First-principles data

[DFT-PBEsol] TaVO5 (P2/m), at 2.5 GPa: theoretical smallest direct gap = 1.015 eV
[WC] wurtzite boron monoarsenide (P63mc, hexagonal): theoretical smallest direct gap = 2.122 eV [expt.: BAs (zinc blende, F-43m): smallest direct gap 4.12 eV (300 K, spectroscopic ellipsometry)]
[GW (G0W0@PBEsol)] magnesium silicon nitride (R3m, rhombohedral): theoretical smallest direct gap = 3.010 eV [expt.: MgSiN2 (Pna21): smallest direct gap 6.35 eV (film, optical transmittance)]
[HSE06@PBE] GaNbO6Pb2 (P4/mmm, tetragonal): theoretical smallest direct gap = 2.712 eV
[HSE06@PBE] O6Si2Zr (C222, orthorhombic), under 2 GPa pressure: theoretical smallest direct gap = 7.052 eV
[HSE06@PBE] Cd2MgS2Se (P3m1, trigonal): theoretical smallest direct gap = 1.907 eV
[HSE06@PBE] Ge3N8Si3 (Pm, monoclinic), +4.5% [100]/[010] shear strain: theoretical smallest direct gap = 4.642 eV
[DFT-r2SCAN] HgP2Rb4 (R-3m, rhombohedral): theoretical smallest direct gap = 1.282 eV